compound, symmetry, functional, result, measured
LiCuNp2O2Te2, "P-4m2, #115", HSE06 hybrid DFT, computed least direct gap 2.40 eV, -
Tl3MnCl6, "P-1, #2", r2SCAN+U+rVV10, computed least direct gap 0.53 eV; computed band gap with spin-orbit coupling 0.44 eV, -
Li2Ba3NpO6, "C2/m, #12", HSE06 hybrid DFT, computed least direct gap 0.44 eV, -
Li2MgNiF6, "R3, #146", HSE06 hybrid DFT, computed least direct gap 6.59 eV, -
BiMg2O2(PO4), "Pnma, #62", r2SCAN meta-GGA, computed least direct gap 4.32 eV; computed band gap with spin-orbit coupling 3.87 eV, -
TeO3, "Pnma, #62", GW (G₀W₀@r2SCAN), computed least direct gap 3.34 eV; quasiparticle weight at valence top 0.75; quasiparticle weight at conduction bottom 0.79; computed band gap with spin-orbit coupling 3.32 eV; computed least direct gap with spin-orbit coupling 3.35 eV, TeO3 (R-3c): band gap 3.1 eV (reanalysis of a published diffuse reflectance spectrum)
CsBeScSe3, "Cmcm, #63", r2SCAN+rVV10, computed least direct gap 2.01 eV, -
C19H15F3N2, P-1, HSE06 hybrid DFT, computed least direct gap 3.59 eV; computed band gap with spin-orbit coupling 3.54 eV, -